trigonal manganese disulphide [P-3m1], isolated sheet, 2 monolayers by r2SCAN+rVV10 → VBM depth below vacuum 6.01 eV
triclinic Cd4SSe4Zn [P1] by HSE06 → volume 27.0 Å3/atom
BaCoTe2O8 [C2/m], (100) surface, 8.5 Å film by PBEsol → EA 5.01 eV
triclinic S3Se5TaW3 [P1], bismuth at the tungsten position (next to 1 S and 5 Se), 1-in-6 replacement by optB86b-vdW (remark: doubtful: it includes the strain energy of another functional's geometry) → energy of substitution 4.84 eV
orthorhombic KPtRbTe2 [Imm2], neutral rubidium vacancy, simulation box of 40 atoms by LC-ωPBE (remark: doubtful) → computed maximum bandgap in the neighbourhood of the Fermi energy 3.310 eV, computed energy of the lowest unoccupied state relative to the highest occupied state 3.310 eV, total spin magnetic moment of the cell 1 μB
Sc2Cu3Ga [R-3m], Li substituting for Ga, 1 in 4 by PBEsol → energy of substitution 1.51 eV
orthorhombic N6NbTi3Zr2 [Pmm2], neutral nitrogen vacancy (site 4 of 6), simulation box of 48 atoms by r2SCAN+rVV10 → electronic density of states near the Fermi level (within about 0.4 eV) 0.389 states/eV per atom
cubic ordered Mg0.75Zn0.25O [P-43m], neutral oxygen vacancy, relative to the pure elements, supercell of 32 atoms by SOGGA11 → ΔEf 4.29 eV
InAl3B2P6 [P3m1], Si substituting for Al (site 1 of 3), 1 in 9 by SCAN (remark: doubtful) → total spin magnetic moment of the cell 0.250 μB, maximum atom-resolved spin moment 0.019 μB
rhombohedral HfLi2O6Te [R3], sulfur at the oxygen position (4-fold site), 1-in-24 replacement by B1WC → computed maximum bandgap in the neighbourhood of the Fermi energy 3.402 eV, computed energy of the lowest unoccupied state relative to the highest occupied state 3.402 eV [experiment: undoped HfLi2O6Te (R3): band gap 3.98 eV (powder)]
triclinic Ba2Se3 [P-1], (001) surface, 19.5 Å slab by r2SCAN → EA 2.39 eV
rhombohedral Ba2NiPt [R3m], (11-20) surface, 4.3 Å slab by optPBE-vdW → electronic density of states near the Fermi level (within about 0.2 eV) 1.216 states/eV per atom, maximum atom-resolved spin moment 0.004 μB